Computed values

Formula & Symmetry & Case & Functional & Remark & Result & experiment \\
\hline
TaNbW$_2$Co$_8$ & P3m1 & - & r²SCAN & - & density of states within about 0.4 eV of the Fermi level 1.394 states/eV per atom; shear modulus (Hill average) 133.2 GPa; Young's modulus (Hill average) 346.3 GPa; elastic constant C11 505.1 GPa; elastic constant C12 192.5 GPa; elastic constant C13 175.2 GPa & - \\
V$_3$AlN$_2$ & P6$_3$/mmc & - & HSE & - & density of states within about 0.4 eV of the Fermi level 0.616 states/eV per atom & - \\
Au$_8$Ag$_3$ & C2/m & - & GGA-PBEsol & - & density of states within about 0.4 eV of the Fermi level 0.272 states/eV per atom; shear modulus (Hill average) 31.06 GPa; Young's modulus (Hill average) 87.51 GPa; Poisson's ratio (Hill average) 0.408; longitudinal speed of sound in a polycrystal 3.438 km/s; transverse speed of sound in a polycrystal 1.352 km/s & - \\
Zn2V3MnO8 & R-3m & +1.5% biaxial strain in the (0001) plane, other dimensions held & GGA-PBEsol & - & density of states within about 0.4 eV of the Fermi level 0.613 states/eV per atom; spin polarisation near the Fermi level 78.07 %; largest spin moment on one atom 3.890 μB; energy relative to the unstrained cell 4.971 meV/atom; mean in-plane stress, positive in tension 5.258 GPa & - \\
PtCoNi$_{14}$ & Amm2 & - & r2SCAN+rVV10 & - & density of states within about 0.4 eV of the Fermi level 1.118 states/eV per atom; spin polarisation near the Fermi level -74.64 %; largest spin moment on one atom 2.041 μB & - \\
Mo$_6$Co$_7$ & R-3m & under an applied pressure of 1.5 GPa & GGA-PBEsol & - & density of states within about 0.4 eV of the Fermi level 1.174 states/eV per atom; spin polarisation near the Fermi level -5.06 %; largest spin moment on one atom 0.961 μB & - \\
VW$_3$O$_8$ & Pmmm & - & LDA & - & density of states within about 0.4 eV of the Fermi level 0.417 states/eV per atom & - \\
Mg2Pt9Ir & P4/mmm & - & HISS & - & density of states within about 0.4 eV of the Fermi level 0.382 states/eV per atom; spin polarisation near the Fermi level -4.53 % & - \\
Hf4NbS8Te2 & P3m1 & +2% uniaxial strain along [11-20] & r2SCAN+rVV10 & - & density of states within about 0.4 eV of the Fermi level 0.289 states/eV per atom; energy relative to the unstrained cell 3.367 meV/atom; uniaxial stress, positive in tension 2.345 GPa & - \\
UAu$_2$ & Cmmm & biaxially strained by +3% in the (001) plane, cell otherwise fixed & GGA-PBEsol & - & density of states within about 0.4 eV of the Fermi level 1.635 states/eV per atom; largest spin moment on one atom 2.274 μB; mean in-plane stress, positive in tension 9.528 GPa & unstrained UAu2 (P6/mmm): ordered moment = 1 μB (for U, 2 K, magnetometry and neutron diffraction) \\
Sr9Cd4Bi9 & Pbam & -1% biaxial strain in the (010) plane & r²SCAN & - & density of states within about 0.4 eV of the Fermi level 0.264 states/eV per atom; energy relative to the unstrained cell 1.341 meV/atom; mean in-plane stress, positive in tension -0.656 GPa & - \\
Mo$_2$Ti$_2$S$_3$Te$_5$ & P3m1 & - & r²SCAN & - & density of states within about 0.4 eV of the Fermi level 0.374 states/eV per atom & - \\
NbPdSi & Pnma & (010) biaxial strain, ε = -1.2% & r2SCAN+SOC & doubtful: the average over energy may be far from the value at the Fermi level itself, and can even change the other way & density of states within about 0.4 eV of the Fermi level 0.529 states/eV per atom & - \\
W2VSnTe8 & P3m1 & - & rMS-RPBEl & - & density of states within about 0.4 eV of the Fermi level 0.538 states/eV per atom; spin polarisation near the Fermi level 18.36 %; largest spin moment on one atom 1.504 μB & - \\
HfCoGe & Pnma & - & GGA-PBEsol & doubtful: the average over energy may be far from the value at the Fermi level itself, and can even change the other way & density of states within about 0.4 eV of the Fermi level 0.695 states/eV per atom & - \\
TiSn3S5Te3 & P3m1 & - & LDA & - & density of states within about 0.4 eV of the Fermi level 0.379 states/eV per atom & - \\
CoNi4Ru2Ge4 & P3m1 & - & HSE & - & density of states within about 0.4 eV of the Fermi level 0.477 states/eV per atom & - \\
Mn$_{16}$SnGe & C2/m & - & r²SCAN & - & density of states within about 0.4 eV of the Fermi level 1.066 states/eV per atom & - \\
NbZrW$_2$C$_4$ & Imma & Imma chemical order, 46% hetero-pairs & SCAN+rVV10 & - & density of states within about 0.4 eV of the Fermi level 0.335 states/eV per atom & - \\
PbScAuSe$_3$ & P2$_1$/m & in the unit cell of BaScAuSe$_3$ & GGA-PBEsol & - & density of states within about 0.4 eV of the Fermi level 0.155 states/eV per atom & - \\
TaNbZn4Tl2 & P4/mmm & -0.5% biaxial strain in the (110) plane & GGA-PBEsol & - & density of states within about 0.4 eV of the Fermi level 0.310 states/eV per atom; energy relative to the unstrained cell 0.753 meV/atom; mean in-plane stress, positive in tension -1.229 GPa & - \\
HfTiZr2Se2Te6 & P1 & - & LDA & - & density of states within about 0.4 eV of the Fermi level 0.366 states/eV per atom & - \\
Sc8C2N2Se3S & C2/m & -4.5% biaxial strain in the (001) plane & MS0 & - & density of states within about 0.4 eV of the Fermi level 0.242 states/eV per atom & - \\
SnHg$_2$Mg$_3$Se$_6$ & C2 & - & r²SCAN & - & density of states within about 0.4 eV of the Fermi level 0.109 states/eV per atom & - \\
Co$_3$Pt$_4$Cu$_5$ & P3m1 & -0.75% uniaxial strain parallel to [11-20] & GGA-PBEsol & - & density of states within about 0.4 eV of the Fermi level 0.747 states/eV per atom; spin polarisation near the Fermi level -32.97 %; largest spin moment on one atom 1.834 μB; energy relative to the unstrained cell 0.662 meV/atom; uniaxial stress, positive in tension -2.300 GPa & - \\
Ru$_2$PdNi$_3$GeSi$_2$ & Ama2 & - & mBEEF & - & density of states within about 0.4 eV of the Fermi level 0.570 states/eV per atom & - \\
Nb$_4$GaC$_3$ & P6$_3$/mmc & - & LDA & - & density of states within about 0.4 eV of the Fermi level 0.311 states/eV per atom & - \\
InGaAs$_2$ & R-3m & - & HSE & - & density of states within about 0.4 eV of the Fermi level 0.443 states/eV per atom & - \\
Ir$_6$Al$_5$Si & Cmmm & - & BLYP & - & density of states within about 0.4 eV of the Fermi level 0.474 states/eV per atom & - \\
InSb$_2$Al$_2$P$_5$ & C222$_1$ & - & optPBE-vdW & - & density of states within about 0.4 eV of the Fermi level 0.377 states/eV per atom & - \\
Fe6In2SnPb3 & Imm2 & at 6 GPa & GGA-PBEsol & not the ground state; doubtful: the average over energy may be far from the value at the Fermi level itself, and can even change the other way & density of states within about 0.4 eV of the Fermi level 0.704 states/eV per atom & - \\
Ru6HfGe4 & P-6m2 & - & HSE & - & density of states within about 0.4 eV of the Fermi level 0.494 states/eV per atom & - \\